Simulation summary

BaPbSn2O6 (No. 121); MACE-MPA-0 (machine-learned potential) (remark: without LO-TO splitting); highest phonon wavenumber at q = 0 (without LO–TO splitting) 650 cm^-1
Mg3SeTe2 (No. 44); r2SCAN (remark: without LO-TO splitting); highest phonon wavenumber at q = 0 (without LO–TO splitting) 285 cm^-1
W15Co (Pm-3m); PET-OMat-S (machine-learned potential) (remark: without LO-TO splitting); highest phonon wavenumber at q = 0 (without LO–TO splitting) 214 cm^-1
double perovskite Ba2NiMoO6; PBE (remark: not the ground state; without LO-TO splitting); highest phonon wavenumber at q = 0 (without LO–TO splitting) 722 cm^-1
tin(II) selenide, 2D sheet, in-plane ε_xx = ε_yy = -1%; PET-OMat-S (machine-learned potential) (remark: without LO-TO splitting); highest phonon wavenumber at q = 0 (without LO–TO splitting) 192 cm^-1
BeCd2HgSe4 (No. 25); MACE-MPA-0+D3(BJ) (machine-learned potential) (remark: without LO-TO splitting); highest phonon wavenumber at q = 0 (without LO–TO splitting) 474 cm^-1
In4PAs3 (Pm); GFN1-xTB (tight binding) (remark: without LO-TO splitting); highest phonon wavenumber at q = 0 (without LO–TO splitting) 326 cm^-1
ZnSiN2 (P3m1); vdW-DF-cx (remark: without LO-TO splitting); highest phonon wavenumber at q = 0 (without LO–TO splitting) 995 cm^-1
Se2MoO9 (No. 164); PET-OMat-S (machine-learned potential) (remark: without LO-TO splitting); highest phonon wavenumber at q = 0 (without LO–TO splitting) 863 cm^-1
Cd4PTe2Br (No. 25); PW91 (remark: without LO-TO splitting); highest phonon wavenumber at q = 0 (without LO–TO splitting) 319 cm^-1
zinc-blende titanium monocarbide (No. 216); GFN1-xTB (tight binding) (remark: without LO-TO splitting); highest phonon wavenumber at q = 0 (without LO–TO splitting) 603 cm^-1
ZnAg2Ge (Fm-3m); SevenNet-l3i5 (machine-learned potential) (remark: without LO-TO splitting); highest phonon wavenumber at q = 0 (without LO–TO splitting) 120 cm^-1
LiCa3MgB3N6 (No. 166), under biaxial strain of +2.4% in the (0001) plane; PBEsol (remark: without LO-TO splitting); highest phonon wavenumber at q = 0 (without LO–TO splitting) 1734 cm^-1
sodium zinc antimonide (No. 129); PET-OMat-S (machine-learned potential) (remark: without LO-TO splitting); highest phonon wavenumber at q = 0 (without LO–TO splitting) 171 cm^-1
TiGe (No. 186), cell parameters taken from SnGe; MACE-MPA-0 (machine-learned potential) (remark: without LO-TO splitting); highest phonon wavenumber at q = 0 (without LO–TO splitting) 194 cm^-1
TiSiN2O (No. 9), ε_[001] = +1%, uniaxial; PBEsol (remark: without LO-TO splitting); highest phonon wavenumber at q = 0 (without LO–TO splitting) 947 cm^-1
ordered ZnSe0.5Te0.5 (No. 156); PBE (remark: without LO-TO splitting); highest phonon wavenumber at q = 0 (without LO–TO splitting) 200 cm^-1
scandium orthophosphate (No. 82), under biaxial strain of +2.4% in the (001) plane; PBE (remark: without LO-TO splitting); highest phonon wavenumber at q = 0 (without LO–TO splitting) 1048 cm^-1
In2SbAs (P-4m2); PBE (remark: without LO-TO splitting); highest phonon wavenumber at q = 0 (without LO–TO splitting) 191 cm^-1
ferroelectric orthorhombic hafnium dioxide; PBEsol (remark: without LO-TO splitting); highest phonon wavenumber at q = 0 (without LO–TO splitting) 736 cm^-1; vs measured: HfO2 (P21/c): highest zone-centre phonon 773 cm⁻¹ (Raman scattering)
GeHfO4 (P63mc); SevenNet-0+D3(BJ) (machine-learned potential) (remark: without LO-TO splitting); highest phonon wavenumber at q = 0 (without LO–TO splitting) 1023 cm^-1
ordered Ga0.5Al0.5As0.5Sb0.5 (No. 156), strained +3.6% in shear between [1-100] and [0001]; PBEsol (remark: without LO-TO splitting); highest phonon wavenumber at q = 0 (without LO–TO splitting) 354 cm^-1
ZnAl6SiN8 (No. 6), under biaxial strain of -1.5% in the (010) plane; PBE (remark: without LO-TO splitting); highest phonon wavenumber at q = 0 (without LO–TO splitting) 867 cm^-1
half-Heusler titanium cobalt antimonide; r2SCAN (remark: without LO-TO splitting); highest phonon wavenumber at q = 0 (without LO–TO splitting) 261 cm^-1; vs measured: highest zone-centre phonon 264 cm⁻¹ (half-Heusler, 300 K, Raman spectroscopy)
ZrTaSiGe (No. 25); PET-OMAD-S (machine-learned potential) (remark: without LO-TO splitting); highest phonon wavenumber at q = 0 (without LO–TO splitting) 370 cm^-1
In2AlP2As (No. 156); PET-MAD-S 1.6 (machine-learned potential) (remark: without LO-TO splitting); highest phonon wavenumber at q = 0 (without LO–TO splitting) 382 cm^-1
ordered Zr0.25Ti0.75Si0.5Ge0.5 (No. 25); PET-OMat-S (machine-learned potential) (remark: without LO-TO splitting); highest phonon wavenumber at q = 0 (without LO–TO splitting) 343 cm^-1
WSeTe, 2D sheet, in-plane ε_xx = ε_yy = +1%; Stillinger-Weber (force field) (remark: without LO-TO splitting); highest phonon wavenumber at q = 0 (without LO–TO splitting) 343 cm^-1
hexagonal molybdenum monophosphide, -2.4% equibiaxial strain in (0001), other strain components zero; LDA (remark: without LO-TO splitting); highest phonon wavenumber at q = 0 (without LO–TO splitting) 457 cm^-1; vs measured: unstrained MoP (P-6m2): highest zone-centre phonon 409 cm⁻¹ (single crystal, Raman at room temperature)
15R-SiC (R3m), -1.2% biaxial strain in the (0001) plane; PBEsol (remark: without LO-TO splitting); highest phonon wavenumber at q = 0 (without LO–TO splitting) 934 cm^-1; vs measured: unstrained SiC (15R, R3m): highest zone-centre phonon 965 cm⁻¹ (Raman)
wurtzite aluminium nitride; PW91 (remark: without LO-TO splitting); highest phonon wavenumber at q = 0 (without LO–TO splitting) 710 cm^-1; vs measured: AlN (F-43m): highest zone-centre phonon 646 cm⁻¹ (film, infrared spectroscopic ellipsometry)
cubic strontium titanium oxide (No. 221), under biaxial strain of +0.5% in the (001) plane; PBE (remark: without LO-TO splitting); highest phonon wavenumber at q = 0 (without LO–TO splitting) 509 cm^-1; vs measured: unstrained SrTiO3 (cubic perovskite, Pm-3m): highest zone-centre phonon 546 cm⁻¹ (earlier experimental reports)